CuTaO$_{3}$ (space group R$\bar{3}$c); GGA-PBEsol; calculated least direct gap 0.82 eV; vs lab value: band gap = 2.23 eV (powder, diffuse reflectance)
Li$_{4}$MgN$_{2}$ (space group R$\bar{3}$m); r²SCAN; energy of formation -0.6 eV/atom
Pa$_{2}$AlC (space group P6$_{3}$/mmc); r²SCAN; net moment 0.0 μB/atom
Ni-diopside (CaNiSi$_{2}$O$_{6}$), (110) surface plane; r²SCAN; adsorption energy of whole H2 in r2SCAN -0.14 eV
Li$_{4}$Hg$_{16}$Cd$_{13}$Mn$_{2}$Se$_{32}$ (space group Cmm2); r2SCAN+rVV10; shear modulus 13 GPa; Young's modulus 35 GPa
Rb2SbH (space group I4mm); HSE; calculated band gap 1.8 eV
Cs$_{3}$Mo$_{2}$O$_{8}$ (space group C2/m); r2SCAN+U; calculated band gap 1.3 eV
MgMn5O6 (space group P21); r2SCANh; largest atomic moment 3.99 μB; magnetisation 0.00 T; lead of parallel spins over the best other order -158 meV per magnetic atom
(10$\bar{1}$) AgFe$_{2}$F$_{7}$ surface (space group P$\bar{1}$); r²SCAN; length of the adsorbed CO's bond 1.123 Å
Li3GaN2 (space group Ia-3), (111) surface; r²SCAN; ionization energy 3.2 eV
CaRh$_{2}$Si$_{2}$ (space group I4/mmm); r²SCAN; net moment 0.0 μB/atom
Sr$_{3}$LaAl$_{8}$ (space group R3m); r²SCAN; mean energy of a set of vacancies 1.21 eV
Ba2AgIn3 (space group Cm); r²SCAN (remark: the magnetic order is undecided); net moment 0.1 μB/atom
RbY$_{7}$Te$_{20}$ (space group Cmcm); r2SCAN+rVV10; net moment 0.0 μB/atom
(013) BiCu$_{2}$SbS$_{4}$ surface (space group P2$_{1}$/m); r2SCAN+D4; surface energy 0.4 J/m2
NdOBr (space group P4/nmm); r2SCAN+rVV10; volume 20 Å³/atom; vs lab value: volume = 20.49 Å³/atom (diffraction)
Sc5GeNb18S36 (space group P312); r²SCAN; calculated band gap 0.0 eV
TlAsO2 (space group Pbcm); r2SCAN+rVV10; density 7.20 g/cm³; energy above competing phases 21 meV/atom; cohesive energy 3.93 eV/atom
K$_{2}$MgSe$_{2}$ (space group Ibam); r2SCAN+rVV10; density 2.85 g/cm³; energy above competing phases -30 meV/atom; cohesive energy 3.27 eV/atom
Sc$_{6}$CoSb$_{2}$ (space group P$\bar{6}$2m); r²SCAN; shear modulus 46 GPa; Young's modulus 116 GPa
(110) Cs$_{2}$Pt$_{2}$In surface (space group Ibam); r2SCAN+rVV10; surface energy 0.3 J/m2
NaZnF$_{3}$ (space group Pnma); HSE; calculated band gap 6.3 eV
GaTi$_{14}$Sn$_{4}$RuO$_{40}$ (space group P$\bar{1}$); r²SCAN; bulk modulus 201 GPa
BaC$_{3}$F (space group P$\bar{3}$m1); r²SCAN; energy of formation -1.3 eV/atom
Pd$_{4}$Pt$_{3}$In (space group C2/m); r²SCAN; bulk modulus 202 GPa
Ni$_{5}$Rh$_{2}$Ga (space group P4/mmm); r²SCAN; largest atomic moment 0.95 μB; magnetisation 0.59 T; size of the spin polarisation at Fermi level 45 %; lead of parallel spins over the best other order 18 meV per magnetic atom
Ni$_{3}$Ge$_{2}$ (space group R$\bar{3}$m); r²SCAN; volume 13 Å³/atom
Na$_{2}$Li$_{2}$Ru$_{7}$Ga$_{2}$Al$_{6}$ (space group P4/nmm); r2SCAN+rVV10; volume 17 Å³/atom
TaIr7 (space group Fm-3m), (111) surface; r²SCAN; surface energy 2.6 J/m2
Hf$_{2}$Bi (space group C2/m), neutral Hf-site vacancy (VHf), Hf-rich; r²SCAN; defect formation energy 1.7 eV
Cd$_{14}$SnSe$_{16}$ (space group Cm); r2SCAN+rVV10; shear modulus 14 GPa; Young's modulus 38 GPa
(201) Zr$_{2}$S surface (space group Pnma); r2SCAN+rVV10; work function 3.6 eV